| Formula | Symmetry | Case | Functional | Calculated smallest direct gap [eV] | experiment |
|---|---|---|---|---|---|
| Li2ZrCl6 (LZC) | R-3, rhombohedral | - | HISS+SOC | 5.737 | - |
| NaLi3ZrSe4 | P-43m, cubic | - | HSE | 4.013 | - |
| CsInS2 | C2/c, monoclinic | keeping the CsGaS2 lattice | GW (G0W0@HSE06) | 4.481 | - |
| HfZr2S2Se4 | P3m1, trigonal | - | TASK | 1.632 | - |
| Ba4SeTe3 | Pmmm, orthorhombic | biaxially strained by -0.8% in the (001) plane | r2SCAN+D4 | 1.954 | - |
| InGaAl2N4 | R3m, rhombohedral | - | HSE12s | 2.337 | - |
| LiTiPtAl | F-43m | - | MS-B86bl | 1.588 | - |
| InAl4As4Sb | I-4m2, tetragonal | keeping the GaAl4As4Sb lattice | HISS | 2.029 | - |
| Cs2PtCl6 | Fm-3m | - | HSEsol | 3.544 | optical gap = 2.16 eV (powder) |
| NaBe4P3 | R-3m, rhombohedral | keeping the NaBe4As3 lattice | r²SCAN | 2.266 | - |
| Ca2BiSbO6 | R-3 | at 2 GPa | HSE | 4.297 | - |
| 3R-molybdenum disulphide | R3m, rhombohedral | - | rVV10 | 1.610 | - |
| RbLiSnCl6 | P312, trigonal | under 1 GPa | HISS | 5.173 | - |
| SrPdBr6 | R-3, rhombohedral | - | HSE | 1.841 | - |
| Na2ZrBr6 | Fm-3m | - | HSE | 3.623 | - |
| In2PbF4 | I4/mmm, tetragonal | - | HSE | 2.860 | - |
| Ga3AlPAs3 | R3m, rhombohedral | under 4 GPa | HSE | 2.102 | - |
| tetragonal scheelite BVO | I4_1/a, tetragonal | [001] axis strained by +2%, remaining dimensions unchanged | WC | 2.203 | - |
| GaAlO3 | Pmn2_1, orthorhombic | - | HSE | 4.351 | GaAlO3 (alloy, R-3c): band gap = 6.45 eV (film, XPS energy-loss onset) |
| Y2HfO5 | C2/c, monoclinic | - | PBE0+SOC | 7.083 | - |
| SrCa5Te6 | C2/m | - | HSE | 3.068 | - |
| MgZnO2 | P4/nmm, tetragonal | under 2 GPa | rMS-RPBEl | 3.095 | MgZnO2 (alloy, P63mc): band gap = 4.5 eV (film) |
| Zn3Al2S5Se | R3, rhombohedral | - | r2SCAN+D3(BJ) | 2.942 | - |
| Al3P2As | P3m1, trigonal | biaxially strained by +1.5% in the (0001) plane | GGA-PBEsol | 2.163 | - |